Computed values

With revPBE, we obtain for the (11-20) facet of ordered Hg0.5Cd0.5S0.5Te0.5 (space group No. 160) (8.7 Å slab) an electron affinity of 4.01 eV.
In experiments on TiO2 (phase not stated), the electron affinity is 4.1 eV. With GGA-PBE, we obtain for the (001) facet of baddeleyite-type titania (7.4 Å slab) an electron affinity of 4.77 eV.
Calculations on a nanosheet of ordered In0.5GaAl0.5S3 (space group No. 8) (2L) with HSE06@PBE (remark: doubtful) yield an electron affinity of 5.12 eV.
Calculations on the (100) facet of Ga2InPAs2 (space group No. 119) (8.1 Å slab) with GGA-PBE yield an electron affinity of 4.00 eV.
As measured, CuGaSe2 (I-42d) has an electron affinity of 4 eV. Calculations on the (110) facet of chalcopyrite copper gallium selenide (4.0 Å slab) with GGA-PBEsol yield an electron affinity of 3.73 eV.
With GGA-PBE, we obtain for the (110) facet of Ca3CdO4 (space group No. 123) (9.5 Å slab) an electron affinity of 1.72 eV.
Calculations on the (11-20) facet of SnSi5 (space group No. 156) (5.9-Å-thick slab passivated with hydrogen) with SCAN yield an electron affinity of 3.31 eV.
Calculations on the (110) facet of ordered Mg0.75Zn0.25O (space group No. 123) (8.5 Å slab) with PBE+D3(BJ) yield an electron affinity of 2.43 eV.
With HSE06@PBE, we obtain for the (10-10) surface of 4H-SiC (space group P63mc) (8.0 Å film, hydrogen-capped) an electron affinity of 1.86 eV.
With GGA-PBEsol, we obtain for a nanosheet of zirconium(IV) selenide an electron affinity of 5.20 eV.
Measurements on ZnS (cubic, F-43m) find an electron affinity of 3.9 eV (298 K). Calculations on the (10-10) surface of wurtzite ZnS (space group P63mc) (13.3 Å film) with HSE06@PBE yield an electron affinity of 3.53 eV.
With r2SCAN meta-GGA, we obtain for a film with its surfaces parallel to the (110) planes of indium(III) arsenide (thickness ≈ 11 Å, Sb substituted for the outermost As) an electron affinity of 3.95 eV.
With GGA-PBEsol, we obtain for the (10-10) facet of Ga5AlN6 (space group No. 157) (14.3 Å slab) an electron affinity of 3.89 eV.
With HSE06@PBE, we obtain for a nanosheet of ordered InSe0.5S0.5 (space group No. 156) (1-layer-thick film) (remark: doubtful) an electron affinity of 4.28 eV.
Calculations on the (11-20) surface of InAlAsSb (space group P3m1) (13.0 Å film) with GGA-PBEsol yield an electron affinity of 4.14 eV.
Calculations on the (110) surface of SnPb2S3 (space group I4/mmm) (11.9 Å film) with GGA-PBE yield an electron affinity of 3.18 eV.
In the lab, Al2O3 (amorphous) shows an electron affinity of 3 eV. Calculations on the (11-20) facet of aluminium oxide (space group No. 148) (9.6 Å slab) with rSCAN yield an electron affinity of 3.47 eV.
Experiment gives Bi2Te3 (R-3m) an electron affinity of 5.2 eV. Calculations on a nanosheet of bismuth(III) telluride (space group No. 166) (1-layer-thick film) with PBE+D3(BJ) yield an electron affinity of 4.29 eV.
In the lab, SnSe (orthorhombic (GeS-type, Pnma)) shows an electron affinity of 4.03 eV ((100) face, photoemission plus optical absorption). With SCAN, we obtain for the (001) surface of rock-salt SnSe (space group Fm-3m) (15.0 Å film) an electron affinity of 3.82 eV.
Calculations on the (100) surface of HfZrO4 (space group Pmmn) (3.6 Å film) with r2SCAN+D3(BJ) yield an electron affinity of 2.23 eV.
Calculations on the (11-20) facet of CdSnMoO6 (space group No. 149) (10.7 Å slab) with revTPSS yield an electron affinity of 5.40 eV.
With GGA-PBEsol, we obtain for the (101) facet of ordered Ca2Si0.5Ge0.5 (space group No. 123) (4.1 Å slab) an electron affinity of 2.20 eV.
Calculations on the (010) facet of ordered Hf0.5Ti0.5O2 (space group No. 11) (5.8 Å slab) with HSEsol yield an electron affinity of 2.99 eV.
With r2SCAN+D3(BJ), we obtain for a nanosheet of ordered In0.5Ga0.5Se (space group No. 160) (2L) (remark: doubtful) an electron affinity of 4.64 eV.